Within GFN1-xTB (tight binding), wurtzite boron phosphide is found to have a volume of 12.0 A^3/atom. Experimentally, BP (F-43m) has a volume of 11.77 Å³/atom (diffraction).
Within GGA-PBE, SnSi2O6 [C2] is found to have a volume of 14.9 A^3/atom.
RuTe2 [Pa-3] (+3% biaxial strain in the (001) plane) was studied in PET-OMat-S (machine-learned potential), where its volume equals 23.5 A^3/atom. Experiment gives unstrained RuTe2 (Pa-3) a volume of 21.75 Å³/atom (diffraction).
TaSb2PO10 [Amm2] was studied in GGA-PBEsol, where its volume equals 14.7 A^3/atom.
Ta2C3 [Pnma] was studied in GGA-PBEsol, where its volume equals 10.7 A^3/atom.
Within PET-MAD-S 1.6 (machine-learned potential), Ti3ZrO8 [P-4m2] (-1.5% [001] uniaxial strain) is found to have a volume of 12.0 A^3/atom.
Al3GaN4 [P-43m] (ε_biax = +1% in the (001) plane) was studied in WC, where its volume equals 10.8 A^3/atom.
MoWNb2Se8 [Pmm2] (ε_biax = +1% in the (010) plane) was studied in r²SCAN+D3(BJ), where its volume equals 21.6 A^3/atom.